Simulation summary

Cd2S2SeSn in No. 107 (+0.75% biaxial strain in the (110) plane) was studied in PBEsol, where its volume equals 22 Å³ per atom.

AsSe5Zr4 in No. 12 (-2.4% biaxial strain in the (001) plane) was studied in PBEsol, where its volume equals 22 Å³ per atom.

Within PBEsol, H9Li2MgNi3 in No. 164 (-3% biaxial strain in the (0001) plane) is found to have a volume of 7 Å³ per atom.

Cs2SiCl5Br in I4mm was studied in r2SCAN, where its volume equals 31 Å³ per atom.

CoCuIn2Ni2 in No. 156 (+1.5% biaxial strain in the (0001) plane) was studied in SevenNet-l3i5 (machine-learned potential), where its volume equals 14 Å³ per atom.

Within PBEsol, Al5As8Ga3 in No. 1 is found to have a volume of 23 Å³ per atom.

Within PBEsol, CdSrPBr in R3m is found to have a volume of 28 Å³ per atom.

Within PBEsol, BrCs2F3Pd in No. 38 (-0.75% biaxial strain in the (001) plane) is found to have a volume of 25 Å³ per atom.

Ge5SSe3Te in No. 160 (R3m order with 14% unlike pairs) was studied in PBEsol, where its volume equals 22 Å³ per atom.

CaCuO2 in Cmmm was studied in N12, where its volume equals 12 Å³ per atom.

Within GFN1-xTB (tight binding), Nb7Pt in I4/mmm is found to have a volume of 18 Å³ per atom.

Within LDA, CoPt4 in No. 139 (+1.6% biaxial strain in the (001) plane) is found to have a volume of 14 Å³ per atom.

GeS2 in No. 122 (-1% biaxial strain in the (100) plane) was studied in HSE06, where its volume equals 24 Å³ per atom. Measurements on unstrained GeS2 (I-42d) find a volume of 22.88 Å³/atom (diffraction).

B2Ni3 in No. 127 (at 6 GPa) was studied in PBEsol, where its volume equals 8 Å³ per atom.

Within PBEsol, gamma-FeSi2 (+1.5% biaxial strain in the (111) plane) is found to have a volume of 13 Å³ per atom. In the lab, unstrained FeSi2 (P4/mmm) shows a volume of 12.88 Å³/atom (diffraction).

Within HSE06, HgSeTe4Zn4 in No. 8 (at 6 GPa) is found to have a volume of 26 Å³ per atom.

Within PET-OMat-S (machine-learned potential), BCoNi in No. 39 (+0.75% biaxial strain in the (100) plane) is found to have a volume of 9 Å³ per atom.

Within PBEsol, Au3BiCo2In2 in No. 25 (at 4 GPa) is found to have a volume of 18 Å³ per atom.

Within HSE06+D3, C4H4N8O2 in P21/c is found to have a volume of 10 Å³ per atom. When it is measured, the volume is 10.03 Å³/atom (153 K, diffraction).

Within MACE-MPA-0 (machine-learned potential), Co2GeSi in No. 8 (-0.8% uniaxial strain along [001]) is found to have a volume of 12 Å³ per atom.

Within PET-OMat-S (machine-learned potential), tetragonal O4TiZn2 is found to have a volume of 11 Å³ per atom. In the lab, it shows a volume of 10.81 Å³/atom (diffraction).

Within r2SCAN, AlO4W in No. 12 (+1% biaxial strain in the (100) plane) is found to have a volume of 10 Å³ per atom. As measured, unstrained AlO4W (C2/m) has a volume of 9.78 Å³/atom (diffraction).

Within r2SCAN, HfMo4N2Si in No. 187 is found to have a volume of 14 Å³ per atom.

Within r2SCAN, In7GaAs4Bi4 in Pm (+0.5% uniaxial strain along [010]) is found to have a volume of 33 Å³ per atom.

AlF6La in No. 225 (+1% uniaxial strain along [110]) was studied in CHGNet 0.3.0 (machine-learned potential), where its volume equals 18 Å³ per atom.

Hg2PbTe3 in No. 164 (at 2 GPa) was studied in PBEsol+D3(BJ), where its volume equals 27 Å³ per atom.

Within r2SCAN, GaInN2Y4 in No. 187 is found to have a volume of 21 Å³ per atom.

Within PBEsol, B2 CoFe in No. 221 is found to have a volume of 11 Å³ per atom. Measurements on CoFe (Pm-3m) find a volume of 11.66 Å³/atom (diffraction).

Within HSE06, AgKO2 in No. 12 is found to have a volume of 17 Å³ per atom.

Ag2SiTe3 in No. 9 was studied in HSE06, where its volume equals 31 Å³ per atom.

RuTa7 in No. 139 was studied in PBEsol, where its volume equals 17 Å³ per atom.

In2AlAs3 in Cm was studied in PBEsol, where its volume equals 26 Å³ per atom.